We ran optB88-vdW on the (010) facet of SiGe2N4 (space group P21/m, #11) (slab thickness = 4.5 Å) and found that its calculated VBM–CBM gap is 0.56 eV.
As measured, AlSb (F-43m) has a band gap of 1.6 eV (sphalerite, 298 K). When B3 aluminum antimonide is calculated with PBEsol, the calculated VBM–CBM gap is 1.14 eV.
When AlGa2InO6 (space group P1, #1) is calculated with LDA, the calculated VBM–CBM gap is 1.83 eV.
When antiperovskite SnCa3O (space group Pm-3m, #221) is calculated with PBEsol+D3, the calculated VBM–CBM gap is 0.00 eV.
Experimentally, bulk AlP (zincblende, F-43m) has a band gap of 2.41 eV (298 K, indirect). We ran HSE06@PBE on the (110) surface of zinc-blende AlP (space group F-43m) (11.6 Å film) and found that its calculated VBM–CBM gap is 1.95 eV.
When the (100) facet of Al9NbTa2 (space group C2/m, #12) (slab thickness = 12.7 Å) is calculated with LDA, the calculated VBM–CBM gap is 0.00 eV.
When the (110) facet of ordered Mg0.5Cd0.5O (space group P4/mmm, #123) (slab thickness = 6.9 Å) is calculated with PBE, the calculated VBM–CBM gap is 0.44 eV.
When PbZrBa2O6 (space group I4/m, #87) is calculated with r2SCAN+rVV10, the calculated VBM–CBM gap is 2.73 eV.
When a two-dimensional crystal of ZrTiHf2Se7Te is calculated with PBEsol, the calculated VBM–CBM gap is 0.00 eV.
When bulk LaYS3 (P21/m) is measured, the band gap is 2.0 eV (at an unstated temperature). We ran HSE06@PBE on the (11-20) facet of lanthanum yttrium sulfide (space group P3m1, #156) (slab thickness = 9.0 Å) and found that its calculated VBM–CBM gap is 3.35 eV.
When Hf2InTlO6 (space group Amm2, #38) is calculated with r2SCAN, the calculated VBM–CBM gap is 2.99 eV.
We ran HSE06@PBE on the (100) facet of rubidium aluminate (space group Pna21, #33) (slab thickness = 8.5 Å) and found that its calculated VBM–CBM gap is 3.74 eV.
We ran HSE06@PBE on the (100) facet of potassium tetrafluoroaluminate (space group I-4m2, #119) (slab thickness = 11.0 Å) and found that its calculated VBM–CBM gap is 8.35 eV.
We ran PBEsol on the (100) facet of SnMg2SiN4 (space group I-4, #82) (slab thickness = 11.8 Å) and found that its calculated VBM–CBM gap is 0.19 eV.
When SnO2 (rutile, P42/mnm) is measured, the band gap is 3.8 eV (powder, UV-vis-NIR diffuse reflectance). We ran HSE06@PBE on tin dioxide (space group P3121, #152) and found that its calculated VBM–CBM gap is 3.38 eV.
When Ga3In3LaLi (space group P-4m2, #115) is calculated with r2SCAN, the calculated VBM–CBM gap is 0.00 eV.
When a (100) film of Ga2O3 (about 12 Å thick) is calculated with HSE06@PBE, the calculated VBM–CBM gap is 4.19 eV.
In experiments on bulk Sn3Se5S (alloy, P-3m1), the optical gap is 1.41 eV (300 K, piezoreflectance). When a two-dimensional crystal of Sn3Se5S (space group R3, #146) (2-layer) is calculated with revPBE+D3(BJ), the calculated VBM–CBM gap is 0.81 eV.
We ran GLLB-SC on a two-dimensional crystal of PtSSe and found that its calculated VBM–CBM gap is 2.33 eV.
We ran optB88-vdW on the (010) facet of Nb2TiCN2 (space group Imm2, #44) (slab thickness = 8.7 Å) and found that its calculated VBM–CBM gap is 0.00 eV.
When Hf2CuNaSe5 (space group Cmcm, #63) is calculated with PBE, the calculated VBM–CBM gap is 0.59 eV.
When bulk KO3Cl (P21/m) is measured, the band gap is 8.0 eV (reflection and photoemission yield spectra). When the (100) surface of KO3Cl (space group Pnma) (13.8 Å film) is calculated with HSE06@PBE, the calculated VBM–CBM gap is 6.91 eV.
When bulk GaP0.5As0.5 (alloy, F-43m) is measured, the band gap is 2.0 eV (300 K). When the (100) facet of ordered GaP0.5As0.5 (space group C2/m, #12) (slab thickness = 13.1 Å) is calculated with HSE06@PBE, the calculated VBM–CBM gap is 0.71 eV.
We ran PBEsol on the (110) facet of ordered Sn0.5Si0.5O2 (space group C2221, #20) (slab thickness = 10.2 Å) and found that its calculated VBM–CBM gap is 2.54 eV.